Simulation summary

PBE+D3(BJ) predicts that SbAlPAs (#156) has a V/N of 26.4 Å^3/atom.

DFT-LDA predicts that CoMg5O6 (#156) has a largest single-site spin moment (m_max) of 2.359 μB.

SevenNet-l3i5 (machine-learned potential) predicts that RuCo (R-3m) (remark: not the ground state) has a heat of formation of 0.20 eV atom⁻¹.

MACE-MPA-0+D3(BJ) (machine-learned potential) predicts that MgZnO2 (#8) has a bulk modulus B of 133 GPa.

HSEsol predicts that a sheet of GeSb2Se2Te2 (remark: doubtful) has an E_vac − E_CBM of 3.89 eV.

SCAN gives HfMo2N3 (#187) a near-Fermi-level density of states (DOS, window half-width ≈ 0.4 eV) of 0.396 states/eV per atom.

GGA-PBE predicts that CdSiNSb (#156) (under uniaxial strain of -0.75% in the [1-100] direction) has a cell length a of 3.893 angstrom, a c-axis lattice parameter of 6.571 angstrom, a mass density of 5.291 g cm⁻³, an avg. NN distance rNN of 2.090 angstrom, a minimum first-shell distance around Si of 1.711 angstrom and a maximum first-shell Si–neighbour separation r_max of 1.711 angstrom.

GGA-PBE gives Sr5Zr3Si8 (#5) a mass density of 4.080 g cm⁻³, an avg. NN distance rNN of 2.708 angstrom, a cell length a of 8.819 angstrom, a cell length b of 11.59 angstrom, a c-axis lattice parameter of 8.518 angstrom and a β angle of the conventional unit cell of 118.9 °.

GGA-PBE predicts that Be2GaN2Cl (#187) (in the Be2LuN2Cl lattice) has an avg. NN distance rNN of 1.998 angstrom and an average of the 6 shortest interatomic distances from the Ga site of 2.281 angstrom.

GGA-PBEsol gives Ge3Si (#12) (biaxial ε∥ = +0.8%, (100) plane) a calculated direct band gap of 0.502 eV.

r²SCAN gives In2GaS3 (#71) (biaxial ε∥ = +1.5%, (001) plane) a near-Fermi-level density of states (DOS, window half-width ≈ 0.2 eV) of 0.270 states/eV per atom, an E_strained − E_unstrained of 2.750 meV per atom and a half-trace of the in-plane stress tensor (compression negative) of 1.474 GPa.

GGA-PBE predicts that TaSiC2 (#156) (biaxial ε∥ = +1.5%, (0001) plane) has a lattice strain Δd/d0 of the (0001) planes of -0.886 %.

r²SCAN predicts that tristrontium tellurate (#148) has a V/N of 15.0 Å^3/atom. Experimentally, Sr3TeO6 (P-1) has a volume of 14.36 Å³/atom (296 K, diffraction).

HSE gives a two-dimensional structure of GeSSe (remark: doubtful) an E_vac − E_VBM of 6.53 eV.

DFT-LDA gives Hg2O (Pn-3m) a V/N of 21.8 Å^3/atom.

GGA-PBEsol predicts that FeCoPtNi (Pmmm) (-0.8% biaxial strain in the (010) plane) has a cell length a of 3.555 angstrom, a cell length b of 3.642 angstrom, a c-axis lattice parameter of 3.655 angstrom, a mass density of 12.93 g cm⁻³, an avg. NN distance rNN of 2.545 angstrom and a minimum first-shell distance around Co of 2.545 angstrom.